Crystal	Space group	Case	experimental value	Method	Remark	Result
MgHg6Se5Te2	R3m	-	-	DFT (r2SCAN)	-	ΔEf -0.4 eV atom⁻¹
NiAs-type BeTe	P63/mmc	-	-	DFT (r2SCAN)	-	V/N 19 Å³/atom
Mg3Pb4S3Se4	R3m, #160	under +1.12% shear between [11-20] and [0001]	-	DFT (PBEsol)	-	calculated electronic band gap 0.2 eV
GeP	P-3m1, #164	-	GeP (C2/m): volume 20.75 Å³/atom (90 K, diffraction)	PBEsol+D3(BJ)	-	V/N 18 Å³/atom
CrV5W2	I4/mmm, #139	under an applied pressure of 3 GPa	-	DFT (r2SCAN)	-	ΔV/V -1.250 %
NiPt	Amm2, #38	uniaxially strained by +0.5% along [001]	unstrained Ni0.5Pt0.5 (alloy, Fm-3m): ordered moment 0.28 μB (for Ni, magnetic diffuse neutron scattering)	WC	-	electronic density of states near the Fermi level (within about 0.2 eV) 1.694 states/eV per atom; spin polarization around the Fermi energy -67.87 %; maximum atom-resolved spin moment 0.826 μ_B
AuSr4Zn3	Pmm2, #25	(001)-plane biaxial strain: -3%	-	DFT (r2SCAN)	-	d_max from Au to its first coordination shell 2.676 angstrom; strain component in the direction normal to (001) 4.392 %
AuCdS2Tl	P2/c, #13	at the lattice parameters of TlAgCdS2	-	DFT (PBEsol)	-	transverse acoustic velocity vT in polycrystalline form 0.932 km/s; elastic-constant Debye temperature TD 107.6 K
GaInSSe	Pmn2_1, #31	(001)-plane biaxial strain: -1%	-	DFT (r2SCAN)	-	d_max from S to its first coordination shell 2.556 angstrom; strain component in the direction normal to (001) 0.348 %
AlCu4Sc5	P4/mmm, #123	-	-	PET-OMat-S (machine-learned potential)	-	V/N 18 Å³/atom
Hf3Si2Te2Zr	P3m1, #156	-	-	DFT (PBEsol)	-	V/N 21 Å³/atom
Cd7STe6	R3m	+1% biaxial strain in the (0001) plane	-	DFT (PBEsol)	-	energy relative to the unstrained structure 1.248 meV per atom; avg. in-plane stress (+ = tension) 0.720 GPa
C7H6N4S	P-1, #2	under an applied pressure of 1.5 GPa	-	PET-OMat-S+D3(BJ) (machine-learned potential)	without LO-TO splitting	highest Γ-point phonon frequency 3087 1/cm
Fe3Mn	Fm-3m, #225	-	-	DFT-LDA	-	electronic density of states near the Fermi level (within about 0.4 eV) 1.382 states/eV per atom; spin polarization around the Fermi energy 39.85 %; maximum atom-resolved spin moment 1.999 μ_B
Ag2GaInO4	P312, #149	-	-	DFT (r2SCAN)	doubtful	orientationally averaged effective hole mass (harmonic average) 1.217 mₑ
β-MoB	Cmcm	+1.6% uniaxial strain along [010], other dimensions held	-	DFT (r2SCAN)	doubtful: the k-mesh, or the interpolation on it, may be too coarse	electronic density of states near the Fermi level (within about 0.2 eV) 0.450 states/eV per atom; average vF 5.838 10⁵ m/s
WMo2ReS8	-	sheet, -2% uniaxial strain along a shortest lattice vector	-	r2SCAN+rVV10	-	electronic density of states near the Fermi level (within about 0.2 eV) 0.435 states/eV per atom
MgTe	I4/m	-	MgTe (P63mc): volume 32.42 Å³/atom (diffraction)	DFT (r2SCAN)	-	V/N 31 Å³/atom
YPd4Cu2Si	R-3m	-	-	PET-OMAD-S (machine-learned potential)	-	softest optical mode frequency at q = 0 (negative if unstable) 71.38 1/cm
C20H16Br4FeS8Se8	P-1	-2.4% biaxial strain in the (010) plane, other dimensions held	-	HSE06+D3(BJ)	-	calculated electronic band gap 0.0 eV
GeNb2SiTa	Pmc2_1, #26	-	-	BEEF-vdW	-	electronic density of states near the Fermi level (within about 0.4 eV) 0.552 states/eV per atom
Sr2CaSnO	P4/mmm	-	-	DFT (r2SCAN)	-	theoretical density 4.510 g/cm^3; average nearest-neighbor distance 2.718 angstrom; a-axis lattice constant 5.115 angstrom; length of lattice vector c 4.925 angstrom; ⟨d⟩ from the Ca site to its 2 NNs 2.463 angstrom
Ru3Se4	R-3m, #166	-	-	PBEsol+DMFT	-	maximum long-time d-shell magnetic moment in the paramagnetic phase 0.353 μ_B; largest unscreened (instantaneous) d-shell local moment 1.595 μ_B; quasi-particle mass in units of the bare band mass 1.302
Ca2GeS4	P2_1/m, #11	-	-	hybrid DFT (HSE06)	-	V/N 23 Å³/atom
C6H12Se2	P-1, #2	-	-	rVV10	-	V/N 10 Å³/atom
AsGeNi5	P4/mmm, #123	-	-	DFT (PBEsol)	-	stiffness matrix element C33 240.9 GPa; stiffness matrix element C44 97.72 GPa; Poisson's ratio (Hill) 0.349; longitudinal acoustic velocity (polycrystalline average) 5.684 km/s; transverse acoustic velocity vT in polycrystalline form 2.734 km/s; elastic-constant Debye temperature TD 401.9 K
AuCuIn3	P2/m, #10	at the lattice parameters of PdAuIn3	-	N12	-	electronic density of states near the Fermi level (within about 0.2 eV) 0.415 states/eV per atom
Ba3HfO9Ti2	Amm2, #38	(010)-plane biaxial strain: -2.25%	-	hybrid DFT (HSE06)	-	calculated electronic band gap 4.0 eV
Sc4Ru3Pd	I41/amd	-	-	DFT-LDA	-	electronic density of states near the Fermi level (within about 0.4 eV) 0.620 states/eV per atom
AuPt5	Cmmm, #65	-	-	LAK	-	ΔEf 0.0 eV atom⁻¹
Hg2MgSeTe2	P3m1	-	-	PET-OMat-S (machine-learned potential)	-	softest optical mode frequency at q = 0 (negative if unstable) 19.95 1/cm
Ag4S5Te	I4/m, #87	-	-	DFT (PBEsol)	-	calculated electronic band gap 0.0 eV